Calculated properties

In experiments on GaTe (C2/m), the volume is 29.94 Å³/atom (diffraction). hexagonal GaTe was studied in PBE+D3(BJ), where its volume equals 30 Å³ per atom.